Compound	Space group	System	Method	Remark	Result	lab value
β-GaN	-	neutral nitrogen self-interstitial (N_i), 32-atom cell, Ga-rich growth conditions	r2SCAN+D4	doubtful: it includes the strain energy of another functional's geometry	formation energy 6.38 eV	-
UAsS	P4/nmm	(001) surface, 7.9 Å film	HISS	-	theoretical band gap 0.00 eV	bulk UAsS (P4/nmm): band gap = 0 eV (a metal, no gap)
Cd2Ge2P3As	C2	-	HSE06	-	theoretical widest gap near the Fermi level 1.394 eV; theoretical gap between filled and empty levels 1.394 eV	-
LiFeW2O8	C2/c	tin replacing iron (Sn_Fe), 1/4 substitution	HSE06	not the ground state; doubtful: it includes the strain energy of another functional's geometry	substitution energy 0.83 eV	-
YAg2Al	Fm-3m	-	HSE06	-	density of states within about 0.2 eV of the Fermi level 0.285 states/eV per atom; mean Fermi velocity 8.049 10⁵ m/s	-
Ir2Co3Ag	P3m1	-	GGA-PBEsol	-	net magnetic moment 0.99 μB/atom	-
MgTa2Pd9	P4/mmm	neutral nitrogen in an interstitial position (N_i), 24-atom cell, chemical potentials of the pure elements	LDA	doubtful: it includes the strain energy of another functional's geometry	formation energy 0.17 eV	-
Pd6SnBi2	Cm	-	PBEsol+DMFT	-	largest lasting moment of a d shell in the paramagnet 0.013 μB; largest instantaneous moment of a d shell 0.692 μB	-
HfPd2Si2	I4/mmm	(100) surface, film 7.8 angstroms in thickness	GGA-PBEsol	-	work function 4.74 eV	-
Sc3SiS2	Immm	neutral hydrogen in an interstitial position (H_i), 30-atom cell, chemical potentials of the pure elements	SOGGA	doubtful: it includes the strain energy of another functional's geometry	formation energy 0.20 eV	-
ZrTi3C2	P-3m1	neutral zirconium vacancy (V_Zr), supercell of 36 atoms	GGA-PBEsol	-	density of states within about 0.4 eV of the Fermi level 0.886 states/eV per atom	-
SiC	P3m1	lithium replacing silicon (Li_Si) (site 5 of 5), 1/35 substitution	r2SCAN+rVV10	-	substitution energy 5.59 eV	-
YScNb3C4	Cm	-	PET-OMAD-S (machine-learned potential)	-	shear modulus (Hill average) 110.7 GPa; Young's modulus (Hill average) 273.7 GPa; highest zone-centre vibration of the computed cell 656.6 cm⁻¹; energy of mixing from Sc2Nb3C4 and Y2Nb3C4 in the C2/m structure 8.988 meV/atom; Poisson's ratio (Hill average) 0.236; longitudinal speed of sound in a polycrystal 7.074 km/s	-
Ga2AsSb	Pmn21	(100) surface, film 6.2 angstroms in thickness	HSE06	-	mean distance to the nearest neighbour 2.504 Å; distance between the film's outermost nuclei 4.848 Å; shortest distance between two atoms 2.433 Å	-
wolframite-type FeVO4	P2/c	(001) surface, 9.5 Å film	PET-OMat-S (machine-learned potential)	not the ground state	surface energy 0.91 J/m2	-
Ti5NbC2N4	P3m1	neutral carbon vacancy (V_C) (site 1 of 2), 48-atom cell, chemical potentials of the pure elements	PET-OMat-S (machine-learned potential)	-	formation energy 0.97 eV	-
MgHgI2	R-3m	(11-20) surface, film 12.3 angstroms in thickness	sX-LDA	-	theoretical smallest direct gap 1.373 eV	-
CsReCl6	R-3	(11-20) surface, film 4.7 angstroms in thickness	r²SCAN	-	largest spin moment on one atom 1.342 μB	-
Be2GeSiAs3P	P1	-	HSE06	-	formation energy -0.31 eV/atom	-
RuRh2Pd	R-3m	(11-20) surface, film 6.7 angstroms in thickness	HSE12	doubtful	density of states within about 0.2 eV of the Fermi level 0.508 states/eV per atom	-
ScTi3In3	P63/m	(0001) surface, 4.7 Å film	r2SCAN+SOC	-	density of states within about 0.2 eV of the Fermi level 1.200 states/eV per atom	-
BaPtBiO6	P312	neutral H interstitial, 27-atom cell	r²SCAN	-	largest shift of a host atom 0.224 Å	-
CuNbO3	P21/c	-	GGA-PBEsol	-	formation energy -1.96 eV/atom	-
TlSnCl3	P-1	gallium replacing tin (Ga_Sn), 1/6 substitution	LDA	-	net spin moment of the cell 0.999 μB; largest spin moment on one atom 0.339 μB	-